[r²SCAN+D4] fluorite-type lanthanum dihydride (Fm-3m), (110)-plane biaxial strain: +2%: density of states N(E) averaged over approximately EF ± 0.2 eV = 0.309 states/eV per atom, avg. Fermi velocity vF = 5.272 10⁵ m/s, direction-averaged ωp = 3.932 eV, product of resistivity and electron mean free path, averaged over directions = 17.50 10⁻¹⁶ Ω m², E_strain = 5.188 meV/atom, half-trace of the in-plane stress tensor (compression negative) = 2.693 GPa [measured: LaH2 (Fm-3m): plasma energy 3.88 eV (film, ellipsometry)]